Simulation summary

In7AlP4As4 (Pm)
functional: r2SCAN-L
theoretical width of the largest electronic gap close to E$_F$: 0.526 eV
theoretical HOMO-LUMO gap: 0.526 eV

BaCoSO (P21/m), As substituting for S, 1 in 8
functional: HSE06 hybrid DFT
theoretical width of the largest electronic gap close to E$_F$: 1.406 eV
theoretical HOMO-LUMO gap: 1.406 eV
total magnetic moment per cell: 1 μ_B
largest local spin magnetic moment μ$_{spin}$: 2.505 μ_B
expt.: undoped BaCoSO (Cmcm): band gap = 1.3 eV (single crystal, 295 K, optical conductivity from reflectance)

ZrGe2O6 (C2/c), Bi substituting for Zr, 1 in 4
functional: DD-RSH-CAM
theoretical width of the largest electronic gap close to E$_F$: 3.506 eV
theoretical HOMO-LUMO gap: 2.925 eV
total magnetic moment per cell: 1 μ_B
largest local spin magnetic moment μ$_{spin}$: 0.235 μ_B

ZnS (P3m1), Zr atom occupying a Zn lattice site (Zr$_{Zn}$) (site 1 of 8), 1 out of 24
functional: r2SCAN meta-GGA
theoretical width of the largest electronic gap close to E$_F$: 2.268 eV
theoretical HOMO-LUMO gap: 0.030 eV
expt.: undoped ZnS (phase not stated): band gap = 3.68 eV (300 K)

α-PbO2-type GeO2 (Pbcn), Co substituting for Ge, 1 in 8
functional: WC
remark: doubtful
theoretical width of the largest electronic gap close to E$_F$: 0.580 eV
expt.: undoped GeO2 (rutile, P42/mnm): band gap = 4.68 eV (10 K, optical absorption)

Pt$_3$CdO$_6$ (Cmmm), Zn atom occupying a Cd lattice site (Zn$_{Cd}$), 1 out of 4
functional: DFT (PBEsol)
theoretical width of the largest electronic gap close to E$_F$: 0.312 eV
theoretical HOMO-LUMO gap: 0.312 eV

CsAgPSe$_3$ (P2$_1$/c), neutral Li interstitial defect (Li$_{i}$), simulation box of 24 atoms
functional: r2SCAN meta-GGA
theoretical width of the largest electronic gap close to E$_F$: 1.236 eV
theoretical HOMO-LUMO gap: 0.000 eV
expt.: undoped CsAgPSe3 (P21/c): band gap = 2.55 eV (powder, 295 K, diffuse reflectance)

SiSTe (P-1), Pb substituting for Si, 1 in 12
functional: DD-PBE0
theoretical width of the largest electronic gap close to E$_F$: 1.841 eV
theoretical HOMO-LUMO gap: 1.841 eV

MgTiNb$_2$O$_8$ (C2), neutral Nb vacancy (V$_{Nb}$) (4-fold site), simulation box of 24 atoms
functional: r2SCAN+D3(BJ)-ATM
theoretical width of the largest electronic gap close to E$_F$: 1.873 eV
theoretical HOMO-LUMO gap: 0.025 eV

Ga$_3$AlPAs$_3$ (P3m1), Sb atom occupying a P lattice site (Sb$_{P}$), 1 out of 4
functional: r2SCAN+D3(BJ)-ATM
theoretical width of the largest electronic gap close to E$_F$: 1.132 eV
theoretical HOMO-LUMO gap: 1.132 eV

Zn4S2SeTe (Pmm2), neutral S-on-Te antisite, 32-atom cell
functional: HSE06 hybrid DFT
theoretical width of the largest electronic gap close to E$_F$: 2.227 eV
theoretical HOMO-LUMO gap: 2.227 eV

InGaSeTe (P6$_3$mc), Cd atom occupying an In lattice site (Cd$_{In}$), 1 out of 8
functional: HSE06+D3(BJ)
theoretical width of the largest electronic gap close to E$_F$: 0.790 eV
theoretical HOMO-LUMO gap: 0.000 eV

CdHgSTe (Pm), neutral Cd vacancy (V$_{Cd}$) (next to 2 S and 2 Te), simulation box of 24 atoms
functional: r2SCAN-L
theoretical width of the largest electronic gap close to E$_F$: 0.356 eV
theoretical HOMO-LUMO gap: 0.000 eV

Rb2PdF2Cl2 (Cmmm)
functional: r2SCAN meta-GGA
remark: doubtful
theoretical width of the largest electronic gap close to E$_F$: 2.220 eV

In8PAs7 (Amm2), Fe substituting for In (site 3 of 5), 1 in 16
functional: GW (G0W0@r2SCAN)
remark: doubtful
theoretical width of the largest electronic gap close to E$_F$: 0.538 eV
theoretical HOMO-LUMO gap: 0.288 eV

Ca$_2$SnO$_4$ (Pbam), B atom occupying a Sn lattice site (B$_{Sn}$), 1 out of 4
functional: DD-RSH-CAM
remark: doubtful
theoretical width of the largest electronic gap close to E$_F$: 3.972 eV
expt.: undoped Ca2SnO4 (Pbam): band gap = 5.05 eV

ordered GaP$_{0.5}$Sb$_{0.5}$ (I$\bar{4}$2d), Ge atom occupying a P lattice site (Ge$_{P}$), 1 out of 10
functional: HSE06 hybrid DFT
theoretical width of the largest electronic gap close to E$_F$: 1.423 eV
theoretical HOMO-LUMO gap: 0.000 eV

Sr$_2$CaPbTe$_4$ (P2/m)
functional: DD-r2SCANH
theoretical width of the largest electronic gap close to E$_F$: 3.059 eV
theoretical HOMO-LUMO gap: 3.059 eV

Ag$_2$CdGeS$_4$ (I$\bar{4}$2m)
functional: HSE06 hybrid DFT
theoretical width of the largest electronic gap close to E$_F$: 1.685 eV
theoretical HOMO-LUMO gap: 1.685 eV
expt.: Ag2CdGeS4 (Pna21): band gap = 2.32 eV (UV/vis/NIR diffuse reflectance)

CdHg$_3$SeTe$_3$ (Amm2), neutral Hg on the Se site (Hg$_{Se}$), simulation box of 32 atoms
functional: r2SCAN meta-GGA
theoretical width of the largest electronic gap close to E$_F$: 0.230 eV
theoretical HOMO-LUMO gap: 0.230 eV

WMoAs2Br2 (P3m1), neutral Mo-on-W antisite, 24-atom cell
functional: evGW0@r2SCAN
theoretical width of the largest electronic gap close to E$_F$: 0.919 eV
theoretical HOMO-LUMO gap: 0.919 eV

CuBC$_4$N$_4$ (P$\bar{4}$3m), Al atom occupying a Cu lattice site (Al$_{Cu}$), 1 out of 4
functional: HSE06 hybrid DFT
theoretical width of the largest electronic gap close to E$_F$: 3.340 eV
theoretical HOMO-LUMO gap: 0.258 eV
total magnetic moment per cell: 2 μ_B
largest local spin magnetic moment μ$_{spin}$: 0.154 μ_B

Ag$_2$HgI$_4$ (I$\bar{4}$)
functional: RS-DDH
theoretical width of the largest electronic gap close to E$_F$: 2.618 eV
theoretical HOMO-LUMO gap: 2.618 eV
expt.: Ag2HgI4 (I-4): band gap = 2.45 eV (nanostructure, diffuse reflectance)

Al4NP3 (Cm)
functional: optB88-vdW
theoretical width of the largest electronic gap close to E$_F$: 0.686 eV
theoretical HOMO-LUMO gap: 0.686 eV

cubic In$_2$O$_3$, Lu atom occupying an In lattice site (Lu$_{In}$) (site 1 of 2), 1 out of 16
functional: PBE0
theoretical width of the largest electronic gap close to E$_F$: 3.471 eV
theoretical HOMO-LUMO gap: 3.471 eV
expt.: undoped In2O3 (Ia-3): band gap = 2.6 eV (298 K, indirect)

CsMg$_2$Cd$_2$As$_3$ (P4mm), neutral Cs vacancy (V$_{Cs}$), simulation box of 32 atoms
functional: MS1
theoretical width of the largest electronic gap close to E$_F$: 1.155 eV
theoretical HOMO-LUMO gap: 0.000 eV

defect chalcopyrite MnGa$_2$Se$_4$, Ge atom occupying a Ga lattice site (Ge$_{Ga}$) (site 2 of 2), dopant: Ge, 25%
functional: HSE06 hybrid DFT
remark: doubtful: the moment doesn't fit the electron count, so bands are partly filled on this k-mesh
theoretical width of the largest electronic gap close to E$_F$: 0.674 eV
theoretical HOMO-LUMO gap: 0.000 eV
total magnetic moment per cell: 9.5 μ_B
largest local spin magnetic moment μ$_{spin}$: 4.452 μ_B
expt.: undoped MnGa2Se4 (defective chalcopyrite, I-4): band gap = 2.67 eV (single crystal, 0 K, temperature-dependent optical absorption)

ordered Ga$_{0.75}$Al$_{0.25}$Se (P3m1), As atom occupying a Se lattice site (As$_{Se}$) (site 5 of 8), 1 out of 24
functional: rVV10
theoretical width of the largest electronic gap close to E$_F$: 0.242 eV
theoretical HOMO-LUMO gap: 0.000 eV

ordered Sn$_{0.3125}$Ge$_{0.3125}$Si$_{0.375}$ (P3m1)
functional: HSE06 hybrid DFT
theoretical width of the largest electronic gap close to E$_F$: 0.282 eV
theoretical HOMO-LUMO gap: 0.282 eV

In$_3$GaTeS$_3$ (Pm), neutral In vacancy (V$_{In}$) (next to 1 Ga, 1 S and 4 Te), simulation box of 32 atoms
functional: r2SCAN meta-GGA
theoretical width of the largest electronic gap close to E$_F$: 0.873 eV
theoretical HOMO-LUMO gap: 0.000 eV

ordered Si$_{3.5}$Ge$_{2.5}$C (C2), Ga atom occupying a Si lattice site (Ga$_{Si}$) (site 2 of 4), dopant: Ga, 14.3%
functional: HSE06 hybrid DFT
remark: doubtful: the cell may not be fully relaxed
theoretical width of the largest electronic gap close to E$_F$: 0.710 eV

Mg2GaSbN4 (Pmn21)
functional: HSE06 hybrid DFT
theoretical width of the largest electronic gap close to E$_F$: 2.664 eV
theoretical HOMO-LUMO gap: 2.664 eV